We ran PBEsol on ZrCoZn [Cmcm] (-0.8% uniaxial strain along [001]) and found that its lowest optical phonon at the zone centre (negative if imaginary) is 130.8 cm⁻¹.

We ran optB88-vdW on ordered In0.25Ga0.5Al0.25Sb [P-42m] (-1% biaxial strain in the (001) plane) and found that its energy relative to the unstrained cell is 1.263 meV/atom and its mean in-plane stress, positive in tension is -0.643 GPa.

When bcc wolfram (+1% uniaxial strain along [111]) is calculated with r2SCAN, the density of states within about 0.2 eV of the Fermi level is 0.400 states/eV per atom, the mean Fermi velocity is 8.557 10⁵ m/s, the Drude plasma energy (mean over directions) is 7.486 eV, the Drude plasma energy (in the basal plane) is 7.506 eV, the Drude plasma energy (along c) is 7.447 eV and the resistivity times mean free path, ρλ (mean over directions) is 8.957 10⁻¹⁶ Ω m². As measured, W (Im-3m) has a product of resistivity and mean free path of 10.1 10⁻¹⁶ Ω m² (film, by Fuchs' model, Fuchs-Sondheimer fit of resistivity against thickness). As measured, unstrained W (Im-3m) has a plasma energy of 6.2 eV (295 K, Drude fit), a plasma energy of 6.41 eV (Drude fit by eye to infrared optical constants) and a plasma energy of 6.4 eV.

When SrCd2PbTeSe3 [Pm] is calculated with HSE06, the theoretical band gap is 1.78 eV.